Simulation summary

formula & symmetry & case & method & remark & result & experimental value \\
\hline
RbNbO2F2 & Ama2 & - & DFT-r2SCAN & - & theoretical smallest direct gap 2.91 eV & - \\
tin(II) tungstate (SnWO4) & Pnna & (010) surface & DFT-r2SCAN & may be polar & E_surf 1.8 J/m2 & - \\
Na3Cu3SeS2 & Pmmn & - & r²SCAN+rVV10 & - & theoretical Kane energy E_P of the lowest direct interband transition 2.33 eV & - \\
hafnium molybdate (HfMo2O8) & P213 & - & DFT-r2SCAN & - & V/N 17 Å³/atom & - \\
bismuth iron oxide (BiFeO3) & Cc & (021) surface & r²SCAN+U & - & E_surf 0.8 J/m2 & - \\
SrCaNi2H6 & Fm-3m & - & DFT-PBEsol & - & ΔE_f -0.5 eV atom⁻¹ & - \\
Nb3V3O8 & P-1 & - & r²SCAN+DMFT at 600 K with no U on the anions, paramagnetic, at long wavelengths & - & long-wavelength refractive index from DMFT 3.19 & - \\
InBO2 & P-6m2 & - & r²SCAN+rVV10 & - & ΔE_f -1.9 eV atom⁻¹ & - \\
lead aluminate (PbAl2O4) & Ama2 & - & DFT-r2SCAN & - & incompressibility 74 GPa & - \\
BaSrCu4O8 & Cmmm & - & DFT-HSE06 & - & theoretical smallest direct gap 2.99 eV; mass per unit volume 4.82 g cm⁻³; E_hull (compound itself excluded from the hull) 13 meV per atom & - \\
hafnium trisulphide (HfS3) & P21/m & temperature: 300 & r²SCAN+rVV10 & - & lattice thermal conductivity along the c axis at 300 K (BTE, r2SCAN) 1.70 W/m·K & - \\
TiTa3C4 & Pm-3m & - & DFT-r2SCAN & - & total magnetic moment per atom 0.0 μB/atom & - \\
wolframite nickel tungsten oxide & - & - & r²SCAN+U & - & V/N 11 Å³/atom & volume 10.65 Å³/atom (diffraction) \\
ordered Hg0.75Cd0.25Zr0.125Ti0.875O3 & R3 & - & r²SCANh & - & V/N 12 Å³/atom & - \\
CuGaSi2P4 & I-4 & (110) surface & DFT-r2SCAN & may be polar & E_surf 1.1 J/m2 & - \\
LiLuMg2Cd4Te8 & P3m1 & - & DFT-r2SCAN & - & theoretical smallest direct gap 1.09 eV & - \\
Dy2Ge6Se9 & P-31m & - & r²SCAN+rVV10 & 4f moments left out & total magnetic moment per atom 0.0 μB/atom & - \\
CaRe4B4 & P42/n & - & Meep, on r²SCAN & - & dense-line contrast of the mask 95.5 %; mask ΔBF between two pitches 5.7 nm & - \\
Ta2BeB2 & P4/mbm & - & DFT-r2SCAN & - & theoretical electronic band gap 0.0 eV & - \\
ReB2-type WB2 & P63/mmc & - & DFT-r2SCAN & - & incompressibility 323 GPa & - \\
Sr4Bi3Te & Im-3m & - & r²SCAN+rVV10 & - & total magnetic moment per atom 0.0 μB/atom & - \\
yttrium monoantimonide (YSb) & F-43m & - & r²SCAN+rVV10 & - & incompressibility 41 GPa & YSb (Fm-3m): bulk modulus 58 GPa (synchrotron powder X-ray diffraction under pressure) \\
CuMn2P2N5 & Cmc21 & - & r²SCAN+U & - & largest atomic magnetic moment 3.97 μ_B; magnetic polarization J 0.00 T; lowest energy among non-FM spin configurations, referenced to FM -140 meV per magnetic atom & - \\
ordered Cd0.75Zn0.25SnAs2(103) & P-4 & - & r²SCAN+rVV10 & - & E_surf 0.8 J/m2 & - \\